Computed values

| Crystal | Space group | Case | experimental value | Functional | Volume [Å³ per atom] |
|---|---|---|---|---|---|
| ordered Sn0.25Si0.75C | P-43m, No. 215 | (111) biaxial strain, ε = +0.5% | - | PBE | 11.9 |
| ordered Cd0.2Zn0.8S | R3m, No. 160 | - | - | PBEsol | 20.3 |
| Eu2CoAu8 | P4/mmm, No. 123 | - | - | PBE+U | 22.5 |
| KMgAs | P4/nmm, No. 129 | - | - | PET-OMat-S (machine-learned potential) | 27.5 |
| La2ScAlO6 | I4/m | +1% biaxial strain in the (001) plane | - | PBEsol | 12.0 |
| Pb10S9Se | C2/m | +1.5% uniaxial strain along [001] | - | PBEsol | 26.1 |
| Ru4GeSn | P-6 | - | - | PET-OMat-S (machine-learned potential) | 15.8 |
| ZnSnO2 | P4mm, No. 99 | at 2 GPa | - | PBE+D3(BJ) | 15.5 |
| ordered CdS0.5Te0.5 | P63mc, No. 186 | 50% unlike-species pairs, P3m1 ordering | - | PBEsol | 29.4 |
| InGaO3 II | - | +1% uniaxial strain parallel to [0001] | unstrained InGaO3 (P63/mmc): volume = 11.42 Å³/atom (diffraction) | PBEsol | 11.6 |
| simple cubic bismuth | - | - | Bi (R-3m): volume = 35.07 Å³/atom (78 K, diffraction) | WC | 33.8 |
| ordered Si0.5Ge0.5 | Pm, No. 6 | - | - | GFN1-xTB (tight binding) | 23.1 |
| hexagonal gadolinium(III) oxide | - | -2% uniaxial strain parallel to [11-20] | unstrained Gd2O3 (Ia-3): volume = 15.80 Å³/atom (293 K, diffraction) | rigid-ion Morse (force field) | 15.0 |
| Ba3Ti2SnO9 | P4/mmm | +0.8% biaxial strain in the (100) plane | - | PBE | 13.7 |
| Hf4CN3 | I4/mmm, No. 139 | - | - | PET-OMAD-S (machine-learned potential) | 11.6 |
| LaRe3Si2 | P6/mmm, No. 191 | - | - | PET-OMAD-S (machine-learned potential) | 16.9 |
| titanium orthosilicate (TiSiO4) | Cmmm, No. 65 | - | - | LDA+U | 9.0 |
| ordered ZnS0.5Te0.5 | R3m, No. 160 | (0001) biaxial strain, ε = -1.6% | - | PBEsol | 23.0 |
| Au2AgAl | P-6m2 | at 0.5 GPa | - | PET-OMAD-S (machine-learned potential) | 19.0 |
| beta-tin(IV) nitride | - | - | - | MACE-MPA-0 (machine-learned potential) | 17.1 |
| Ba2ZrTiO6 | P4/mmm | - | - | PET-OMAD-S (machine-learned potential) | 13.6 |
| GaInAl2N4 | P2/m, No. 10 | - | - | PET-OMAD-S (machine-learned potential) | 9.7 |
| TiNbO4 | I-4m2, No. 119 | +0.8% uniaxial strain parallel to [110] | - | r2SCAN | 12.4 |
| Ba2BiSbO6 | Fm-3m, No. 225 | - | volume = 15.79 Å³/atom (diffraction) | PBE | 16.2 |
| Sr2In2SnPb | P3m1, No. 156 | - | - | PBE | 33.7 |
| stishovite (silicon dioxide) | - | +3% uniaxial strain parallel to [100] | unstrained SiO2 (P42/mnm): volume = 7.75 Å³/atom (diffraction) | PET-OMat-S (machine-learned potential) | 8.2 |
| In4P2AsSb | R3m | - | - | r2SCAN | 28.7 |
| Ge2SiC | Cm, No. 8 | - | - | GFN1-xTB (tight binding) | 17.3 |
| cotunnite (lead dichloride) | Pnma, No. 62 | - | volume = 25.91 Å³/atom (diffraction) | PET-OMat-S (machine-learned potential) | 28.2 |
| HfZr2N3 | P-3m1 | - | - | PBE | 12.0 |
| vanadium mononitride (VN) | P63mc, No. 186 | - | VN (Fm-3m): volume = 8.82 Å³/atom (293 K, diffraction) | optB88-vdW | 10.8 |
| PbHgS2 | R-3m | - | - | PBE | 24.3 |